LaSiTe3 (P21/c) / a photovoltaic cell's simulation (drift-diffusion, with HSE06's gap and AMSET on r²SCAN's bands) / cell efficiency under the laser at 520 nm 48.8 % / fill factor under the laser at 520 nm 86 % / short-circuit current per watt under the laser at 520 nm 412 mA/W / open-circuit voltage under the laser at 520 nm 1.39 V
Ag3PTe4 (Pmn21, No. 31) / r²SCAN+rVV10 / net magnetic moment 0.00 μB per atom
Cd5Au2Ca(103) (Immm, No. 71) / DFT-r2SCAN / surface energy 0.61 J/m²
Magnéli phase V5O9 / r²SCAN+U+rVV10 / density 4.71 g/cm³ / energy above competing phases 2 meV/atom / states at Fermi level 0.14 per eV per atom
BiAl2Sb (I-42d, No. 122) / HSE06 with spin-orbit coupling / excess of the least direct gap over the band gap by HSE06 with spin-orbit coupling 0.00 eV / narrowing of HSE06's band gap by spin-orbit coupling 0.42 eV / band gap by HSE06 without spin-orbit coupling 1.14 eV
AcAlO3 (Pm-3m) / DFT-r2SCAN / formation energy -3.60 eV per atom
SnGeTe2 (R-3m) / r²SCAN+rVV10 / volume 28.9 Å³ per atom
thortveitite-type In2Ge2O7 (C2/m) / DFT-r2SCAN / bulk modulus 150 GPa
C2ONSF (Pca21) / r²SCAN+D4 / computed band gap 3.95 eV
Fe4HfAs2(211) (P42/mnm, No. 136) / DFT-r2SCAN / work function 4.46 eV
sillenite-type TiBi12O20 / DFT-r2SCAN / bulk modulus 61 GPa
Cu11O26As6 (P-1, No. 2) / r²SCAN+U / shear modulus 46 GPa / Young's modulus 118 GPa
half-Heusler LiMgP (F-43m) / a learned potential, quasi-harmonic to first order, on a structure that the potential relaxed and DFT didn't / thermal expansion along c at 300 K by a learned potential 14.3 10⁻⁶/K
monoclinic SF6(110) / r²SCAN+rVV10 / surface energy 0.11 J/m²
LiH2AsO4 (Pna21, No. 33) / DFT-r2SCAN / volume 11.3 Å³ per atom [experiment: volume 11.31 Å³/atom (diffraction)]
V5Ti (C2/m, No. 12) / DFT-PBEsol / formation energy 0.04 eV per atom
GeI3(110) (Pnma, No. 62) / r²SCAN+rVV10 / surface energy 0.12 J/m²
Sn2InSb (I-42d, No. 122) / MS2 / volume 36.2 Å³ per atom
Au2V (Immm, No. 71) / DFT-r2SCAN / shear modulus 43 GPa / Young's modulus 117 GPa
Cr3Si-type Mo3Si / DFT-r2SCAN / energy given off on taking up solid S 1.37 eV per S atom / mass that the first step takes up as S 27.1 %
AlCa3Sb3 (Pnma, No. 62) / diffusion Monte Carlo on cohesion (with LDA's fixed nodes) / cohesive energy by diffusion Monte Carlo 3.36 eV per atom
Au17Ba2 (R-3m, No. 166), no spin / DFT-r2SCAN / density 15.52 g/cm³ / cohesive energy 3.59 eV/atom / states at Fermi level 0.184 per eV per atom
SrCaO2 (P4/mmm) / AFQMC on cohesion (with the RPA's size correction) / cohesive energy by AFQMC 5.307 eV per atom / share of the cohesive energy that comes from correlation 35 %
Sc5SiTe5(101) (C2/m, No. 12) / r²SCAN+rVV10 / work function 4.06 eV
LiAs (P21/c) / DFT-r2SCAN / density 3.76 g/cm³ / energy above competing phases -7 meV/atom / cohesive energy 2.80 eV/atom [experiment: density 3.77 g/cm³ (monoclinic, X-ray)]
Cs4SiS4 (P42/nmc, No. 137) / DFT-r2SCAN / bulk modulus 18 GPa
Ni2Mn(311) (Cmmm, No. 65) / DFT-r2SCAN / surface energy 2.11 J/m²
Zr2Y3N4 (C2/m, No. 12) / the RPA on formation and cohesion (on r²SCAN's orbitals) / cohesive energy by the RPA 6.53 eV per atom
CaLu2O4 (Pnma) / DFT-r2SCAN / formation energy -3.65 eV per atom
ZrFeCo (Imma) / r²SCAN+DMFT at 600 K with a fixed double counting, paramagnetic / paramagnet's gap by DMFT 0.0 eV / lasting local moment by DMFT 0.85 μB
gurimite (V2Ba3O8), (11-20)-oriented surface / r²SCAN+rVV10 / surface energy 0.85 J/m²
BaZnCO3F2 (P63/m, No. 176) / DFT-r2SCAN / bulk modulus 70 GPa